Computed values

Task: estimate the MACE-MPA-0 (machine-learned potential) result for orthorhombic MnFeGe [Pmmn] (6 GPa).
Answer: atomic volume 12.8 Å3/atom

Task: estimate the DFT (PBEsol) result for tetragonal Nb₃Ga₂ [P4/mbm].
Answer: atomic volume 16.4 Å3/atom
When Nb3Ga2 (P4/mbm) is measured, the volume is 16.77 Å³/atom (diffraction).

Task: estimate the optB88-vdW result for tetragonal Pb₂SnSiSb₄ [I4̄] (1.5 GPa).
Answer: atomic volume 29.0 Å3/atom

Task: estimate the WC result for Ni2GeO4 [Fd-3m] (at 2.5 GPa).
Answer: atomic volume 9.8 Å3/atom

Task: estimate the DFT (PBEsol) result for tetragonal KMg₄PAs₂ [P4/mmm] (1 GPa).
Answer: atomic volume 23.4 Å3/atom

Q: What does r2SCAN meta-GGA give for trigonal CaLaPd₂As₂ [P3̄m1] ((0001)-plane biaxial strain: -1.5%)?
A: The atomic volume is 21.5 Å3/atom.

Q: What does HSE06 hybrid DFT give for orthorhombic PbCd₄S₃Se₂ [Imm2]?
A: The atomic volume is 28.7 Å3/atom.

Q: What does SevenNet-0 (machine-learned potential) give for Zr5Te4 [I4/m]?
A: The atomic volume is 25.6 Å3/atom.
In the lab, Zr5Te4 (I4/m) shows a volume of 24.74 Å³/atom (293 K, diffraction).

Q: What does r2SCAN meta-GGA give for rhombohedral Y₄PdCu₂Zn [R3̄m]?
A: The atomic volume is 21.4 Å3/atom.

Task: estimate the DFT (PBEsol) result for MgZrTe2 [P63/mmc].
Answer: atomic volume 24.6 Å3/atom

Q: What does rVV10 give for C2H8CdI2N4S2 [P21/c]?
A: The atomic volume is 15.5 Å3/atom.
As measured, it has a volume of 15.94 Å³/atom (293 K, diffraction).

Task: estimate the DFT (PBEsol) result for rhombohedral Ga₅Al₂As₅Sb₂ [R3m].
Answer: atomic volume 24.5 Å3/atom

Task: estimate the r2SCAN meta-GGA result for orthorhombic TaTi₃Si₂ [Fmm2].
Answer: atomic volume 15.6 Å3/atom

Task: estimate the DFT (PBEsol) result for Gd2S3-type Y₂O₃.
Answer: atomic volume 12.5 Å3/atom
When Y2O3 (Ia-3) is measured, the volume is 14.87 Å³/atom (diffraction).

Task: estimate the HSE06 hybrid DFT result for orthorhombic Ta₃NbW₂Ru₂ [Pmm2].
Answer: atomic volume 16.2 Å3/atom

Task: estimate the DFT (PBEsol) result for K2PdMg2Cl8 [C2/m].
Answer: atomic volume 24.3 Å3/atom

Task: estimate the DFT (PBEsol) result for trigonal CdZn₂O₃ [P3m1].
Answer: atomic volume 13.2 Å3/atom

Task: estimate the rigid-ion Morse (force field) result for β-Al2TiO5 [Cmcm] (-1.2% biaxial strain in the (001) plane) (remark: doubtful: it relaxed to a cell whose proportions differ from the given one's by over 8%).
Answer: atomic volume 10.1 Å3/atom

Q: What does DFT (PBEsol) give for weberite-type Ag₂Te₂O₇ ((001)-plane biaxial strain: +0.75%)?
A: The atomic volume is 12.9 Å3/atom.

Q: What does PET-OMat-S+D3(BJ) (machine-learned potential) give for orthorhombic C₃H₅N₃O₈ [Cmc2₁] ((001)-plane biaxial strain: -1%)?
A: The atomic volume is 10.4 Å3/atom.
As measured, unstrained C3H5N3O8 (Cmc21) has a volume of 10.48 Å³/atom (293 K, diffraction).

Task: estimate the r2SCAN meta-GGA result for RbNa2Bi [Pmmn].
Answer: atomic volume 38.5 Å3/atom

Task: estimate the SCAN+rVV10 result for trigonal RbMgIrCl₆ [P312].
Answer: atomic volume 27.4 Å3/atom

Task: estimate the HSE06 hybrid DFT result for orthorhombic Cs₂MgSi [Cmcm].
Answer: atomic volume 42.5 Å3/atom

Task: estimate the MACE-MPA-0 (machine-learned potential) result for Ti3FeAl4 [P4/mmm].
Answer: atomic volume 15.1 Å3/atom